Computed values

Formula	Space group	System	Functional	Volume [Å³/atom]	experiment
Rh3Ti	Pm-3m	-	r2SCAN	14	volume 13.96 Å³/atom (diffraction)
BiGaInCoLa	Pmm2	2:2 superlattice	PET-OMat-S (machine-learned potential)	25	-